First-principles data

rev-vdW-DF2 run on BaSnF4 [P4/nmm], neutral F vacancy (next to 1 Sn), 24-atom cell (remark: doubtful) finished: net spin moment of the cell = 0.333 μB, largest spin moment on one atom = 0.049 μB
PBEsol run on TaMoN2 [Imm2] finished: formation energy = -0.91 eV per atom
r2SCAN run on Hf2MnAs2 [Cm] (remark: doubtful) finished: volume = 18.1 Å³ per atom
PBE+D3(BJ) run on ordered Sn0.5Ge0.5Se2 [P-3m1], neutral germanium vacancy, supercell size: 36 atoms finished: density of states within about 0.4 eV of the Fermi level = 0.274 states/eV per atom
rev-vdW-DF2 run on Ge2Sc2Te5 [P-3m1] finished: lattice constant a = 4.168 Å, lattice constant c = 17.07 Å
SevenNet-l3i5 (machine-learned potential) run on Ru2PtNi (010) surface [C2/m], film thickness 6.7 Å finished: surface energy = 2.10 J/m²
PBEsol run on SiC (10-10) surface [P63/mmc], film thickness 7.4 Å finished: work function = 6.06 eV; vs expt.: SiC (4H, P63mc): work function 4.5 eV
r2SCAN run on C54 TiGe2 (001) surface [Fddd], film thickness 11.0 Å finished: density of states within about 0.2 eV of the Fermi level = 0.680 states/eV per atom
r2SCAN run on MgCr2O4 [I41/amd], fluorine substituting for oxygen, 1/16 substitution finished: net spin moment of the cell = 1 μB, largest spin moment on one atom = 2.694 μB
PBE run on MgZn2O3 [Imm2] finished: formation energy = -1.81 eV per atom
PBEsol run on LiBe2PbGe [P4/nmm], (100) surface, 3.9 Å film (remark: doubtful: it includes the strain energy of another functional's geometry) finished: surface energy = 0.59 J/m²
PBE run on diamond cubic Si, neutral hydrogen at an interstitial site, 32-atom simulation cell, with respect to the elemental phases finished: formation energy = 1.50 eV
r2SCAN+rVV10 run on CuInSe2 [P-4m2] finished: volume = 24.2 Å³ per atom; vs expt.: CuInSe2 (I-42d): volume 24.24 Å³/atom (diffraction)
PBEsol run on ordered Ga0.8Al0.2As [Imm2], neutral arsenic vacancy (next to 1 Al and 3 Ga), supercell size: 30 atoms finished: calculated gap between filled and empty levels = 0.000 eV
r2SCAN run on ordered Hf0.25Ti0.25Zr0.5O2 [C222], neutral oxygen vacancy (next to 1 Hf, 1 Ti and 1 Zr), 36-atom simulation cell, with respect to the elemental phases finished: formation energy = 6.30 eV
r2SCAN run on BiSbTe3 [R3m], sheet, 1 layer (remark: doubtful) finished: ionization energy = 5.20 eV
PET-OMAD-S (machine-learned potential) run on InGaAl2AsSb3 [Pm] finished: longitudinal speed of sound in a polycrystal = 4.082 km/s, transverse speed of sound in a polycrystal = 2.223 km/s, elastic Debye temperature = 241.6 K
PBEsol run on rock-salt NaBr (110) surface, film thickness 4.2 Å finished: calculated band gap = 3.93 eV; vs expt.: bulk NaBr (NaCl structure, Fm-3m): band gap 7.5 eV (approximate value)
PBEsol run on GaAl2B3N6 [Cm] finished: lattice constant a = 10.57 Å, lattice constant b = 2.828 Å, lattice constant c = 6.834 Å
PBE run on ordered Sn0.375Ge0.625 [R3], aluminum substituting for germanium (next to 4 Ge), 1/20 substitution finished: lattice constant a = 10.45 Å, lattice constant c = 6.494 Å, mean distance from the doped site to its 4 nearest neighbours = 2.593 Å, change in volume per atom = 0.817 %
PBEsol run on Hg3SSeBr2 [C2], aluminum substituting for mercury (site 4 of 4), dopant: Al, 8.33% finished: calculated widest gap near the Fermi level = 1.364 eV, calculated gap between filled and empty levels = 0.000 eV
PBE run on β-Si3N4 (0001) surface, film thickness 7.3 Å finished: mean distance to the nearest neighbour = 1.686 Å, distance between the film's outermost nuclei = 6.414 Å, shortest distance between two atoms = 1.612 Å
EAM (force field) run on NiCu2 (110) surface [Immm], film thickness 10.2 Å finished: surface energy = 2.32 J/m²
LDA run on ordered Ga0.5Al0.5N [P3m1], tin substituting for gallium (site 1 of 2), dopant: Sn, 12.5% finished: lattice constant a = 3.148 Å, lattice constant c = 10.26 Å, mean distance from the doped site to its 4 nearest neighbours = 2.094 Å, change in volume per atom = 2.961 %
PET-OMat-S (machine-learned potential) run on ordered CuIn0.5Al0.5O2 [P-3m1], neutral indium-on-aluminum antisite, 32-atom simulation cell, with respect to the elemental phases finished: formation energy = 3.25 eV
rVV10 run on HfW2MoN4 [Pm] finished: density of states within about 0.4 eV of the Fermi level = 0.402 states/eV per atom
PBEsol run on FeAsS (100) surface [P21/c], film thickness 5.2 Å (remark: doubtful) finished: work function = 4.62 eV
r2SCAN run on KO3Cl (100) surface [Pnma], film thickness 13.8 Å (remark: doubtful: it includes the strain energy of another functional's geometry) finished: surface energy = 0.12 J/m²
PBE+D3 run on AgCuAl2 (110) surface [P4mm], film thickness 5.9 Å (remark: doubtful: it includes the strain energy of another functional's geometry) finished: surface energy = 1.48 J/m²
PBEsol run on chalcopyrite ZnSnP2 (110) surface, film thickness 6.0 Å finished: surface energy = 0.84 J/m²
PBEsol run on ordered Hf0.25Ti0.75Si0.5Ge0.5 [Fmmm] finished: density of states within about 0.4 eV of the Fermi level = 0.638 states/eV per atom
LAK run on ordered Hg0.5Zn0.5Se0.5Te0.5 [R3m], bismuth substituting for tellurium, 1/7 substitution (remark: doubtful: it includes the strain energy of another functional's geometry) finished: substitution energy = 1.39 eV